First-principles data

When B16MoNb15 in Cmm2 is calculated with r²SCAN, the V/N is 11.3 Å^3/atom. When ZrTi2O6 in Pbcn is calculated with HSE06, the V/N is 10.4 Å^3/atom. We ran r²SCAN on Ag5BaLa4 in P4/mmm and found that its V/N is 28.9 Å^3/atom. When AgNi15O48Sr16 in P1 is calculated with r²SCAN+U, the V/N is 12.2 Å^3/atom. We ran r²SCAN on NTiZr2 in P63/mmc and found that its V/N is 16.8 Å^3/atom. When Al2Cu4Ti3 in P-3m1 is calculated with r²SCAN, the V/N is 13.9 Å^3/atom. We ran r²SCAN on BeCu4Sm in P-6m2 and found that its V/N is 14.3 Å^3/atom. When CrMoNb2 in Immm is calculated with r²SCAN, the V/N is 15.9 Å^3/atom. We ran r²SCAN+rVV10 on wurtzite ZnO in P63mc and found that its V/N is 11.7 Å^3/atom. Experimentally, it has a volume of 11.90 Å³/atom (293 K, diffraction). When AgAlCa2 in Cmcm is calculated with LDA, the V/N is 23.6 Å^3/atom. When SSiTe in P21/c is calculated with r²SCAN+rVV10, the V/N is 28.2 Å^3/atom. We ran r²SCAN+rVV10 on Hg3S2Te in Imm2 and found that its V/N is 28.4 Å^3/atom.